PET-OMat-S (machine-learned potential) run on tetragonal PdFePt3Ni3 [P-4m2, No. 115] (remark: without LO-TO splitting) finished: highest zone-center phonon = 247 cm-1
GFN1-xTB (tight binding) run on monoclinic PdNi7Si8 [Cm, No. 8] (remark: doubtful: it relaxed to a cell whose proportions differ from the given one's by over 8%; without LO-TO splitting) finished: highest zone-center phonon = 313 cm-1
MACE-MPA-0 (machine-learned potential) run on Ga2AlAs3 [Cm] (remark: without LO-TO splitting) finished: highest zone-center phonon = 329 cm-1
PBE+D3 run on rhombohedral InS [R3m, No. 160] (remark: without LO-TO splitting) finished: highest zone-center phonon = 291 cm-1 [lab value: InS (Pnnm): highest zone-centre phonon = 317.6 cm⁻¹ (single crystal, 300 K, Raman scattering)]
PET-OMat-S (machine-learned potential) run on tetragonal Mn2Cu3Ni3 [P4mm, No. 99] (remark: without LO-TO splitting) finished: highest zone-center phonon = 274 cm-1
PET-MAD-S 1.6 (machine-learned potential) run on orthorhombic CdMg4SSe4 [Imm2, No. 44] (remark: without LO-TO splitting) finished: highest zone-center phonon = 356 cm-1
MACE-MPA-0 (machine-learned potential) run on Pb4C3Ge [Amm2] (remark: without LO-TO splitting) finished: highest zone-center phonon = 406 cm-1
GGA-PBE run on trigonal CdHgZnS3 [P3m1, No. 156], ε_biax = +2% in the (0001) plane (remark: without LO-TO splitting) finished: highest zone-center phonon = 300 cm-1
SevenNet-l3i5 (machine-learned potential) run on tetragonal SrCaSn2O6 [P4/mmm, No. 123] (remark: without LO-TO splitting) finished: highest zone-center phonon = 744 cm-1
PET-OMat-S (machine-learned potential) run on sudburyite (PdSb) (remark: without LO-TO splitting) finished: highest zone-center phonon = 180 cm-1
PET-OMat-S (machine-learned potential) run on W2Ni [I4/mmm] (remark: without LO-TO splitting) finished: highest zone-center phonon = 177 cm-1
MACE-MPA-0 (machine-learned potential) run on tetragonal Cs2SnPbCl6 [P4/mmm, No. 123] (remark: without LO-TO splitting) finished: highest zone-center phonon = 253 cm-1
GGA-PBEsol run on Al3P2Sb [P3m1] (remark: without LO-TO splitting) finished: highest zone-center phonon = 429 cm-1
SevenNet-l3i5 (machine-learned potential) run on orthorhombic Sn2ZrTiO6 [Pmm2, No. 25] (remark: without LO-TO splitting) finished: highest zone-center phonon = 783 cm-1
GGA-PBEsol run on hexagonal WGe [P-6m2, No. 187] (remark: without LO-TO splitting) finished: highest zone-center phonon = 285 cm-1
GGA-PBE run on AlN, [0001]–[1-100] shear strain: +1.2% (remark: without LO-TO splitting) finished: highest zone-center phonon = 708 cm-1 [lab value: AlN (F-43m): highest zone-centre phonon = 646 cm⁻¹ (film, infrared spectroscopic ellipsometry)]
r²SCAN run on Tl3SbS3 [R3m], +2.25% uniaxial strain along [11-20], other dimensions held (remark: without LO-TO splitting) finished: highest zone-center phonon = 323 cm-1 [lab value: unstrained Tl3SbS3 (R3m): highest zone-centre phonon = 326 cm⁻¹ (powder, 77 K, infrared absorption)]
AM05 run on C11b WSi2, ε_biax = -1.5% in the (100) plane (remark: without LO-TO splitting) finished: highest zone-center phonon = 480 cm-1 [lab value: WSi2 (I4/mmm): highest zone-centre phonon = 450 cm⁻¹ (film, Raman scattering)]
MACE-MPA-0 (machine-learned potential) run on beta1-Cu3Al (remark: without LO-TO splitting) finished: highest zone-center phonon = 286 cm-1
PET-OMat-S+D3(BJ) (machine-learned potential) run on trigonal InGaAs2 [P3m1, No. 156], ε_biax = -0.75% in the (11-20) plane (remark: without LO-TO splitting) finished: highest zone-center phonon = 246 cm-1
MACE-MPA-0 (machine-learned potential) run on monoclinic IrNi3Si4 [Pm, No. 6] (remark: without LO-TO splitting) finished: highest zone-center phonon = 393 cm-1
PET-OMat-S (machine-learned potential) run on orthorhombic HfWO5 [Pmm2, No. 25] (remark: without LO-TO splitting) finished: highest zone-center phonon = 878 cm-1
GGA-PBE run on antifluorite Mg2Sn, under 0.5 GPa pressure (remark: without LO-TO splitting) finished: highest zone-center phonon = 234 cm-1 [lab value: Mg2Sn (antifluorite, Fm-3m) at ambient pressure: highest zone-centre phonon = 221 cm⁻¹ (ceramic, 300 K, Raman spectroscopy)]
SevenNet-0 (machine-learned potential) run on CsCl-type CuPd, ε_biax = +2% in the (001) plane (remark: without LO-TO splitting) finished: highest zone-center phonon = 194 cm-1